Simulation summary

crystal  space group  system  functional  result  measured
TaW2MoSe8  Pmm2, No. 25  under biaxial strain of +1% in the (010) plane  PBE+D3(BJ)  a-axis length 3.352 Å; cell parameter along the b axis 12.61 Å; c 5.810 Å; D_calc 8.631 g/cc; mean nearest-neighbour (NN) spacing 2.548 Å; minimum first-shell distance around Mo 2.544 Å  -
TaPt3S6Se2  P2/m, No. 10  under biaxial strain of +1% in the (100) plane  PBE+D3(BJ)  a-axis length 5.157 Å; cell parameter along the b axis 3.598 Å; c 12.32 Å; D_calc 8.109 g/cc; mean nearest-neighbour (NN) spacing 2.435 Å; minimum first-shell distance around Pt 2.388 Å  -
IrCoGeSi  P2_1, No. 4  +1% [001] uniaxial strain  r²SCAN  a-axis length 4.582 Å; cell parameter along the b axis 4.699 Å; c 4.805 Å; D_calc 11.30 g/cc; mean nearest-neighbour (NN) spacing 2.322 Å; minimum first-shell distance around Si 2.293 Å  -
TiNiZn2  Fm-3m, No. 225  -  PBEsol  a-axis length 5.921 Å; D_calc 7.592 g/cc; mean nearest-neighbour (NN) spacing 2.564 Å  -
monoclinic zirconia  P2_1/c, No. 14  -  r²SCAN  a-axis length 5.156 Å; cell parameter along the b axis 5.229 Å; c 5.332 Å; D_calc 5.770 g/cc; mean nearest-neighbour (NN) spacing 2.089 Å; lattice parameter β (conventional cell) 99.38 °  a = 5.147, b = 5.205, c = 5.319 Å (powder XRD, on the paper's own axes), density 5.68 g/cm³ (α)
TlCoRhF6  P4_2nm, No. 102  -  PBE+U  a-axis length 5.264 Å; c 9.956 Å  -
Dy2CoTl8  P4/mmm, No. 123  -  PBE  a-axis length 4.749 Å; c 12.55 Å  -
Na4Ag4SeSTe2  I4mm, No. 107  under biaxial strain of +1.2% in the (001) plane  r²SCAN  a-axis length 6.219 Å; c 14.54 Å; D_calc 5.255 g/cc; mean nearest-neighbour (NN) spacing 2.857 Å; minimum first-shell distance around Ag 2.723 Å; longest center-to-vertex distance in the Ag coordination polyhedron 3.161 Å  -
hafnium silicate  Ima2, No. 46  -0.5% [100] uniaxial strain  PBE  a-axis length 5.560 Å; cell parameter along the b axis 10.10 Å; c 10.86 Å; D_calc 2.948 g/cc; mean nearest-neighbour (NN) spacing 1.728 Å; minimum first-shell distance around Hf 1.916 Å  unstrained HfSiO4 (zircon type (hafnon), I41/amd): density 6.97 g/cm³ (synthetic)
TaW2N3  P-6m2, No. 187  under biaxial strain of -1% in the (0001) plane  PBE  a-axis length 2.870 Å; c 8.726 Å; D_calc 15.76 g/cc; mean nearest-neighbour (NN) spacing 2.201 Å; minimum first-shell distance around Ta 2.219 Å; longest center-to-vertex distance in the Ta coordination polyhedron 2.219 Å  -
IrPd2Au3  C2/m, No. 12  under biaxial strain of -0.8% in the (100) plane  PBEsol  a-axis length 9.402 Å; cell parameter along the b axis 2.772 Å; c 7.960 Å; D_calc 17.56 g/cc; mean nearest-neighbour (NN) spacing 2.772 Å; minimum first-shell distance around Au 2.772 Å  -
ordered Sn0.75Ge0.25O2  P2, No. 3  -  PBEsol  a-axis length 4.650 Å; cell parameter along the b axis 5.653 Å; c 5.140 Å; D_calc 6.844 g/cc; mean nearest-neighbour (NN) spacing 1.964 Å; lattice parameter β (conventional cell) 91.31 °  -
Fe2CoNiB4  Pm, No. 6  under biaxial strain of +2% in the (001) plane  PBE  a-axis length 4.052 Å; cell parameter along the b axis 3.044 Å; c 5.188 Å; D_calc 7.074 g/cc; mean nearest-neighbour (NN) spacing 1.968 Å; minimum first-shell distance around Fe 2.088 Å  -
ordered ZnSe0.5Te0.5  P2, No. 3  under biaxial strain of +1.2% in the (100) plane  PBEsol  a-axis length 7.036 Å; cell parameter along the b axis 4.156 Å; c 9.387 Å; D_calc 6.122 g/cc; mean nearest-neighbour (NN) spacing 2.530 Å; minimum first-shell distance around Te 2.625 Å  -
CoNi2Si6  I4/mmm, No. 139  under biaxial strain of -1% in the (110) plane  PBE  a-axis length 3.826 Å; c 15.98 Å; D_calc 4.896 g/cc; mean nearest-neighbour (NN) spacing 2.318 Å; minimum first-shell distance around Ni 2.322 Å; longest center-to-vertex distance in the Ni coordination polyhedron 2.356 Å  -
TiNb2N3  I4/mmm, No. 139  -  PBEsol  a-axis length 3.063 Å; c 12.96 Å; D_calc 7.534 g/cc; mean nearest-neighbour (NN) spacing 2.131 Å  -
Sm3V2Se6S2  R-3c, No. 167  -  PBE  a-axis length 8.914 Å; c 27.90 Å  -
ZrMoN2  R-3m  -  PBEsol  a-axis length 3.164 Å; c 14.91 Å; D_calc 8.292 g/cc; mean nearest-neighbour (NN) spacing 2.203 Å  -
Ca2Ge  Pnma  -1.5% biaxial strain in the (001) plane  r²SCAN  a-axis length 7.543 Å; cell parameter along the b axis 4.767 Å; c 9.118 Å; D_calc 3.095 g/cc; mean nearest-neighbour (NN) spacing 3.032 Å; minimum first-shell distance around Ge 2.983 Å  Ca2Ge (Pnma): a = 7.734, b = 4.834, c = 9.069 Å (diffraction, on the paper's own axes)
ordered Ge0.5Si0.5O2  I4_1md, No. 109  +0.75% [001] uniaxial strain  PBEsol  a-axis length 6.081 Å; c 5.618 Å; D_calc 5.267 g/cc; mean nearest-neighbour (NN) spacing 1.796 Å; minimum first-shell distance around O 1.773 Å; longest center-to-vertex distance in the O coordination polyhedron 1.889 Å  -
LuNiAu12  Fm-3c, No. 226  -  PBE  a-axis length 12.96 Å  -
ordered GeS0.25Te0.75  Pm, No. 6  -  PBEsol  a-axis length 7.067 Å; cell parameter along the b axis 4.070 Å; c 7.287 Å; D_calc 5.914 g/cc; mean nearest-neighbour (NN) spacing 2.696 Å; lattice parameter β (conventional cell) 109.1 °  -
Ti3MoAl8  Amm2  +0.75% uniaxial strain along [100]  r²SCAN  a-axis length 7.947 Å; cell parameter along the b axis 3.880 Å; c 12.08 Å; D_calc 4.060 g/cc; mean nearest-neighbour (NN) spacing 2.689 Å; minimum first-shell distance around Ti 2.688 Å  -
Ta3Mo5  Pmmm  -  r²SCAN  a-axis length 3.208 Å; cell parameter along the b axis 4.497 Å; c 9.130 Å; D_calc 12.89 g/cc; mean nearest-neighbour (NN) spacing 2.753 Å  -
Si3CSn2  P3m1, No. 156  pressure: 2 GPa  PBEsol  a-axis length 3.794 Å; c 9.757 Å; D_calc 4.556 g/cc; mean nearest-neighbour (NN) spacing 2.241 Å; minimum first-shell distance around Si 1.876 Å; longest center-to-vertex distance in the Si coordination polyhedron 2.524 Å  -
MgEu2BSi2  Fddd, No. 70  -  PBE+U  a-axis length 8.210 Å; cell parameter along the b axis 14.00 Å; c 18.42 Å  -
BaFe2HfO6  P4/mmm, No. 123  -  r²SCAN  a-axis length 3.862 Å; c 7.586 Å; D_calc 7.684 g/cc; mean nearest-neighbour (NN) spacing 2.045 Å  -
Mo2S2SeTe  P3m1, No. 156  -  PBE+D3(BJ)  a-axis length 3.263 Å; c 25.22 Å; D_calc 6.605 g/cc; mean nearest-neighbour (NN) spacing 2.489 Å  -
Ge2Sb2Se2Te3  Cm, No. 8  +0.5% [100] uniaxial strain  r²SCAN  a-axis length 13.58 Å; cell parameter along the b axis 5.910 Å; c 9.655 Å; D_calc 5.604 g/cc; mean nearest-neighbour (NN) spacing 2.713 Å; minimum first-shell distance around Sb 2.710 Å  -
ordered Sc0.5In0.5N  C2/m, No. 12  under biaxial strain of +1.5% in the (001) plane  r²SCAN  a-axis length 17.07 Å; cell parameter along the b axis 3.295 Å; c 5.578 Å; D_calc 6.331 g/cc; mean nearest-neighbour (NN) spacing 2.272 Å; minimum first-shell distance around In 2.275 Å  -
Rb2K2Mn3O5  P-1, No. 2  -  PBE+U  a-axis length 6.406 Å; cell parameter along the b axis 8.988 Å; c 9.069 Å  -
Ni2CuSn  Fm-3m  -  PBEsol  a-axis length 5.897 Å; D_calc 9.703 g/cc; mean nearest-neighbour (NN) spacing 2.554 Å  a = 5.934 Å (D0_3)